Task: estimate the HSE06 hybrid DFT result for MgTlAs (space group P4/nmm) (on the lattice of MgTlSb).
Answer: calculated smallest direct gap 0.282 eV

Task: estimate the HSE06 hybrid DFT result for YAgO2 (space group C2/m, monoclinic).
Answer: calculated smallest direct gap 4.424 eV

Task: estimate the HSE06 hybrid DFT result for CsAlSi (space group P63/mmc, hexagonal).
Answer: calculated smallest direct gap 0.569 eV

Task: estimate the HSE06 hybrid DFT result for Ga3BAs4 (space group R3m, rhombohedral) (on the lattice of Ga3BP4).
Answer: calculated smallest direct gap 0.969 eV

Task: estimate the optB88-vdW result for ZrHf2SSe5 (space group P3m1) (at 1.5 GPa).
Answer: calculated smallest direct gap 0.882 eV

Task: estimate the HSE06 hybrid DFT result for ordered In0.2Ga0.8P0.2As0.8 (space group R3m, rhombohedral) (at 1 GPa).
Answer: calculated smallest direct gap 0.992 eV

As measured, Ba0.5Sr0.5MoO4 (alloy, I41/a) has a band gap of 4.71 eV (nanostructure, UV-visible absorption).
Q: What does HSE06 hybrid DFT give for ordered Ba0.5Sr0.5MoO4 (space group Pm, monoclinic)?
A: The calculated smallest direct gap is 5.700 eV.

Task: estimate the r²SCANh result for Mg2ZnO3 (space group Pmmm, orthorhombic).
Answer: calculated smallest direct gap 4.329 eV